Calculated properties

When a film, in (10-10) orientation, of intermetallic Ta₂Fe₃Co (about 12 Å thick, orientation given in the ordered crystal's axes, with ruthenium in place of the outermost iron) is calculated with DFT (LDA), the WF is 4.2 eV. We ran DFT-r2SCAN on a (100) slab of zirconium titanium carbide (ZrTi₂C₃) (I4/mmm) (9.4 Å slab) and found that its WF is 3.5 eV. When a film, in (110) orientation, of intermetallic ZrPd₂In (thickness of about 9 Å, with substitution of the outermost In by Cd) is calculated with DFT-HSE06, the WF is 4.0 eV. We ran r²SCAN+SOC on a (11-20) slab of titanium molybdenum carbide (TiMoC) (R3m) (4.5 Å slab) and found that its WF is 3.5 eV. We ran DFT-r2SCAN on a Ta dopant on a Hf site (Ta_Hf) (site 1 of 3) in a sheet of ZrHf₃SeTe₇ (substitution level 1/12) and found that its WF is 4.9 eV. When a (010) slab of lanthanum bismuth selenide (La₆BiSe₅) (C2/m) (19.5 Å slab) is calculated with HSE12s, the WF is 2.3 eV. We ran HISS on a (10-10) slab of calcium nickel aluminum silicide (Ca₃NiAl₃Si₂) (P-62m) (17.7 Å slab) and found that its WF is 3.1 eV. When a (100) slab of calcium palladium silver silicide (CaPdAgSi₂) (I-4m2) (8.4 Å slab) is calculated with DFT-r2SCAN, the WF is 4.0 eV. We ran DFT-r2SCAN on the (010) surface of LaNi2Zn5 (Immm) (10.8 Å film) and found that its WF is 3.8 eV. When a film, in (11-20) orientation, of magnesium hafnium arsenide (MgHfAs₂) (about 8 Å thick, orientation given in the ordered crystal's axes, with bismuth in place of the outermost arsenic) is calculated with DFT (LDA), the WF is 4.5 eV. We ran r²SCAN+SOC on the (100) Nb₄Ta₂CN₅ surface (C2/m) (16.9 Å slab) and found that its WF is 3.6 eV. We ran DFT-HSE06 on the (100) intermetallic MgLaZn₂In surface (I-4m2) (6.6 Å slab) and found that its WF is 3.6 eV. When the (11-20) Ta₂CN surface (P-6m2) (7.4 Å slab) is calculated with MS1, the WF is 4.3 eV. When the (100) surface of Pd3Au3Cu2 (Immm) (7.8 Å film) is calculated with vdW-DF3-opt2, the WF is 5.4 eV. We ran HISS on a (11-20) slab of zirconium gallium carbide (Zr₂GaC) (R3m) (6.6 Å slab) and found that its WF is 2.7 eV. When the (111) surface of Pd (Fm-3m) (4.5 Å film) is calculated with DFT (LDA), the WF is 5.6 eV. In experiments on it, the work function is 5.55 eV ((111) face).